First-principles data

Formula & Symmetry & Theory & Electronic permittivity by r2SCAN & measured \\
\hline
KNO2 & Cm & r2SCAN & 2.05 & - \\
Cs$_2$AgPS$_4$ & C2, #5 & r2SCAN & 3.71 & - \\
KAg$_3$S$_2$ & P$\bar{3}$m1, #164 & r2SCAN & 4.36 & - \\
rhombohedral CsGeBr$_3$ & R3m, #160 & r2SCAN & 5.17 & - \\
Na$_2$InGaTe$_4$ & I$\bar{4}$, #82 & r2SCAN & 5.93 & - \\
gamma-InSe & R3m & r2SCAN & 7.23 & electronic permittivity 7.34 (layered, in the basal plane, reflectivity) \\
LaSnI$_5$ & Cmcm, #63 & r2SCAN & 5.55 & - \\
LuYB2O6 & P-1 & r2SCAN & 3.37 & - \\
KBaNbO$_4$ & Pna2$_1$, #33 & r2SCAN & 3.08 & - \\
NaLaRuH$_6$ & F$\bar{4}$3m, #216 & r2SCAN & 4.91 & - \\
NaSb(CO$_3$)$_2$ & R$\bar{3}$, #148 & r2SCAN & 3.57 & - \\
Cs$_3$Ag$_3$As$_2$ & R$\bar{3}$m, #166 & r2SCAN & 6.52 & - \\
Cs$_2$LiBiCl$_6$ & Fm$\bar{3}$m, #225 & r2SCAN & 3.20 & - \\
Cs$_2$NaLaBr$_6$ & I4/m, #87 & r2SCAN & 2.93 & - \\
ThO2 & Pnma & r2SCAN & 5.00 & ThO2 (Fm-3m): electronic permittivity 4.7 (295 K, infrared ellipsometry) \\
I2O5 & C2 & r2SCAN & 4.48 & - \\
RaPoO$_3$ & R3c, #161 & r2SCAN & 5.02 & - \\
2H-GaS & - & r2SCAN & 5.55 & electronic permittivity 5.3 (hexagonal, along c) \\
cubic ZnIn$_2$S$_4$ & Fd$\bar{3}$m, #227 & r2SCAN & 6.52 & ZnIn2S4 (phase not stated): electronic permittivity 6 (in the basal plane, 300 K, uniaxial (non-spinel) modification, infrared) \\
Sr3Sc2O5Te & P4/mmm & r2SCAN & 4.67 & - \\
KLa5Ti5O18 & R3 & r2SCAN & 5.57 & - \\
K$_2$O & P$\bar{6}$2m, #189 & r2SCAN & 3.05 & - \\
ScAlCO & P6$_3$mc, #186 & r2SCAN & 7.02 & - \\
α-CdSO4 & - & r2SCAN & 2.99 & - \\
FrB$_3$O$_5$ & P2$_1$2$_1$2$_1$, #19 & r2SCAN & 2.53 & - \\
K$_3$BAs$_2$ & C2/c, #15 & r2SCAN & 4.45 & - \\
CaInI$_3$ & Cmcm, #63 & r2SCAN & 4.76 & - \\
cubic BaSnO$_3$ & Pm$\bar{3}$m, #221 & r2SCAN & 4.35 & electronic permittivity 3.3 (cubic perovskite, single crystal) \\
Sb$_2$(AsO$_4$)(PO$_4$) & P2$_1$/m, #11 & r2SCAN & 3.59 & - \\
rhombohedral KNbO3 & R3m & r2SCAN & 4.87 & KNbO3 (Amm2): electronic permittivity 4.5 (single crystal, at 1060 nm, square of refractive index at 1.06 um) \\
Zn$_2$P$_3$Cl & C2/c, #15 & r2SCAN & 7.73 & - \\
TlAgTeO$_3$ & Iba2, #45 & r2SCAN & 5.42 & - \\